Simulation summary

triclinic C₈H₁₄O₄ (space group P1), +0.5% equibiaxial strain in (010) by r2SCAN+D3(BJ) => volume per atom 8.1 Å3/atom; vs experimental value: unstrained C8H14O4 (P1): volume = 8.53 Å³/atom (296 K, diffraction)
tetragonal As₂Ga₃Sb (space group I4̄m2) by r2SCAN+rVV10 => computed minimum direct energy gap 0.471 eV
Mo2Sb3 (space group R-3c) by LDA => computed energy band gap 0.00 eV
monoclinic Bi₄Ni₃PtTi₃ (space group Cm) by optB88-vdW => computed minimum direct energy gap 0.814 eV
Mg4In3Cd (space group P4/mmm) by r2SCAN => formation enthalpy -0.13 eV atom⁻¹
Pb4ZnS5 (space group I4), on the lattice of Pb4CdS5 by HSE06 => electron effective mass 0.28 m₀
tetragonal BeCd₃Te₄ (space group I4̄2m), strained +3.38% in shear between [100] and [001] by HSE06 => computed minimum direct energy gap 1.924 eV, energy difference ΔE with respect to the unstrained lattice 2.869 meV/atom, τ 0.858 GPa
LaSeI (space group Pnma) by HSE06 => nearest-neighbor distance averaged over all atoms 3.046 Å, unit-cell parameter a 8.012 Å, unit-cell edge length b 4.577 Å
orthorhombic Co₄Ni (space group Immm), +1.6% equibiaxial strain in (100) by BEEF-vdW => volume per atom 11.2 Å3/atom
Pb7SnS6Se2 (space group P2/m) by HSE06 => formation enthalpy -0.53 eV atom⁻¹
tetragonal Co₂FePd (space group P4/mmm), in the FeCo₂Ni lattice by WC => near-Fermi-level density of states (DOS, window half-width ≈ 0.2 eV) 1.006 states/eV per atom, mean Fermi velocity ⟨vF⟩ 3.080 10⁵ m/s, spin polarization P close to the Fermi level -26.93 %, maximum spin magnetic moment on a single atom 2.518 Bohr magnetons
GaPO4 (space group C2/m), on the lattice of GaVO4 by r2SCAN => nearest-neighbor distance averaged over all atoms 1.707 Å, avg. NN distance at the P site (4 neighbors) 1.702 Å
hexagonal AgCu₇ (space group P6̄m2), at a pressure of 3 GPa by r2SCAN => volume per atom 13.2 Å3/atom
hexagonal TeZr (space group P6̄m2), uniaxial [11̄00] strain of -3% by r2SCAN => volume per atom 24.0 Å3/atom; vs experimental value: unstrained TeZr (P-6m2): volume = 23.68 Å³/atom (diffraction)
orthorhombic CMo₂ (space group Pbcn), under biaxial strain of +1.5% in the (100) plane, other dimensions fixed by MACE-MPA-0 (machine-learned potential) => energy difference ΔE with respect to the unstrained lattice 11.02 meV/atom, avg. in-plane stress (+ = tension) 9.150 GPa
BiCrCl6 (space group C2) by LDA (remark: doubtful: it includes the strain energy of another functional's geometry) => formation enthalpy -1.38 eV atom⁻¹
Cu3Mg (space group Pm-3m), on the lattice of Cu3Ag by HSE06 (remark: doubtful) => mean Fermi velocity ⟨vF⟩ 13.96 10⁵ m/s
tetragonal Al₃Co₄Si (space group P4/mmm), at a pressure of 5 GPa by r2SCAN => computed energy band gap 0.00 eV
monoclinic BrC₃N (space group P2₁/m), at a pressure of 4 GPa by PBEsol+D3 => volume per atom 14.3 Å3/atom
monoclinic FeGaI₆ (space group Cm), at a pressure of 1 GPa by HSE06+D3 => magnetization M 0.62 μB/atom
orthorhombic BaHf₃O₉Pb₂ (space group Cmmm) by r2SCAN => formation enthalpy -3.14 eV atom⁻¹
triclinic C₈H₆N₂O₂S₄ (space group P1̄), at a pressure of 1.5 GPa by rVV10 => electron effective mass 0.75 m₀
trigonal AgScSe₂ (space group P3̄m1), +1.5% equibiaxial strain in (101̄0) by mBJ => electron effective mass 0.66 m₀
monoclinic Au₃GaMn (space group P2₁/m) by HSE06 => magnetization M 0.91 μB/atom